Calculations on ordered In0.5Ga0.5Se (P-3m1) with PBE+D3(BJ) yield a calculated minimum direct band gap of 0.404 eV.
With HSE06@PBE, we obtain for a (10-10)-oriented surface of tin dioxide (SnO2) (P3_121) (7.6 Å thick) a calculated minimum direct band gap of 2.842 eV. Measurements on bulk SnO2 (P42/mnm) find a band gap of 3.6 eV (300 K, optical).